First-principles data

We ran PBEsol+D3 on the (100) surface of rutile MgF2 (space group P4_2/mnm) (7.0 Å film) and found that its ionization potential is 9.18 eV.

We ran WC on ordered Sr0.5Ca0.5 (space group P4/mmm) and found that its density of states within about 0.4 eV of the Fermi level is 1.258 states/eV per atom.

When a neutral Sn-on-Cu antisite in SnCuPF (space group P4/mmm) (32-atom cell) is calculated with DFT-r2SCAN, the density of states within about 0.4 eV of the Fermi level is 0.200 states/eV per atom.

We ran DFT-PBE on a neutral In-site vacancy in Li2LuIn (space group Fm-3m) (32-atom cell, from the pure elements) and found that its defect formation energy is 3.64 eV.

We ran PBE+D3(BJ) on a sheet of NbSSe (space group R3m) (4 layers) (remark: doubtful) and found that its work function is 5.64 eV.

When Na3Cl2Br (space group P-6m2) is calculated with DFT-PBE, the energy of formation is -1.74 eV per atom.

When the (110) surface of rock-salt MgSe (space group Fm-3m) (3.9 Å film) is calculated with PBEsol+D3, the surface energy is 0.81 J/m².

When GaN (space group R-3m) is calculated with PET-OMat-S (machine-learned potential), the volume is 12.3 Å³ per atom. When GaN (P63mc) is measured, the volume is 11.52 Å³/atom (diffraction).

We ran DFT-r2SCAN on neutral H at an interstitial site in ordered Mg0.75Cd0.125Zn0.125O (space group P2/m) (32-atom cell) and found that its largest shift of a host atom is 0.351 Å.

When the (100) surface of ordered Ga0.2Al0.8As (space group I-4) (9.0 Å film) is calculated with DFT-PBEsol, the mean distance to the nearest neighbour is 2.491 Å, the distance between the film's outermost nuclei is 7.914 Å and the shortest distance between two atoms is 2.443 Å.

When a sheet of Td-WTe2 (1 layer) is calculated with PBE+D3(BJ), the energy of formation is 0.03 eV per atom.

When a neutral Te-site vacancy (3-fold site) in a sheet of Sb2SSeTe (20-atom cell, from the pure elements) is calculated with MS2 (remark: doubtful: it includes the strain energy of another functional's geometry), the defect formation energy is 1.20 eV.

We ran MACE-MPA-0+D3(BJ) (machine-learned potential) on InSb3Se3Te3 (space group Cm) and found that its volume is 28.5 Å³ per atom.

We ran HSE06@PBE on ferroelectric LiNbO3 and found that its theoretical band gap is 5.45 eV. Measurements on it find an optical gap of 3.78 eV.

When the (010) surface of Ag3O4 (space group P21/c) (4.6 Å film) is calculated with DFT-PBE, the surface energy is 0.90 J/m².

We ran DFT-PBEsol on a neutral N vacancy in MoN (space group P3m1) (36-atom cell, N-rich) and found that its defect formation energy is 0.43 eV.